| compound | space group | functional | shear modulus [GPa] | Young's modulus [GPa] | measured |
|---|---|---|---|---|---|
| CuBe2AlO4 | P-3m1 | r²SCAN+U | 114 | 289 | - |
| CaSc3O2N2 | R-3m | r²SCAN | 131 | 315 | - |
| Ti3BN | Cmcm | r²SCAN | 128 | 319 | - |
| Ge4Te3S | R3m | r²SCAN+rVV10 | 24 | 60 | - |
| InTlS2 | P6_3/mmc | r²SCAN | 25 | 66 | - |
| VTiC2 | Fd-3m | r²SCAN | 218 | 524 | - |
| NbCrO4 | C2/m | r²SCAN+U | 73 | 192 | NbCrO4 (alloy, P42/mnm): shear modulus 100 GPa, Young's modulus 253 GPa |
| wurtzite BN | - | r²SCAN+rVV10 | 406 | 907 | BN (cubic, F-43m): shear modulus 409 GPa; BN (phase not stated): Young's modulus 33.8 GPa (ceramic, 298 K, perpendicular to grain) |
| Nb2Zr2C3O | R-3m | r²SCAN | 157 | 391 | - |
| Ni2AsO4Cl | I4_1/amd | r²SCAN+U | 54 | 143 | - |
| La2LuB3O9 | P2_1/c | r²SCAN | 50 | 130 | - |
| cristobalite-type BAsO4 | - | r²SCAN | 47 | 111 | - |
| TeSe | C2/m | r²SCAN+rVV10 | 12 | 33 | - |
| BaPt2Au | R-3m | GGA-PBEsol | 29 | 77 | - |
| BiSbPo | P3m1 | r²SCAN+rVV10 | 21 | 53 | - |
| Cs4SnO4 | P-43n | r²SCAN | 10 | 27 | - |
| Ga4Sc3O10 | R-3m | r²SCAN | 56 | 142 | - |
| SnGaAsO6 | P312 | r²SCAN | 120 | 306 | - |
| AlCo2Ge2 | P3m1 | LDA | 92 | 234 | - |
| NOPF6 | P2_12_12_1 | r²SCAN+rVV10 | 9 | 23 | - |
| LuSc5Au6Sb8 | P1 | r²SCAN+rVV10 | 40 | 104 | - |
| Nb2GaScO8 | Cm | r²SCAN | 58 | 156 | - |
| Hf2Pt2InSb | P-4m2 | GGA-PBEsol | 67 | 174 | - |
| Na4MgFe3P4O16 | P-1 | r²SCAN+U | 48 | 124 | - |
| half-Heusler InLiSi | - | r²SCAN | 47 | 109 | - |
| Ta3FeBi2O12 | Pc | r²SCAN+U | 79 | 198 | - |
| NiHoSrH5 | Pbcm | r²SCAN | 39 | 98 | - |
| NbSe2 | P63/mmc | GGA-PBEsol | 30 | 74 | - |
| CuCaO2 | P4/mmm | r²SCAN+U | 74 | 189 | - |
| ZnHf4S8 | F-43m | r²SCAN+rVV10 | 32 | 83 | - |
| ScBO3 | R32 | r²SCAN | 83 | 216 | - |
| MoCrF6 | R-3 | r²SCAN+U+rVV10 | 32 | 77 | - |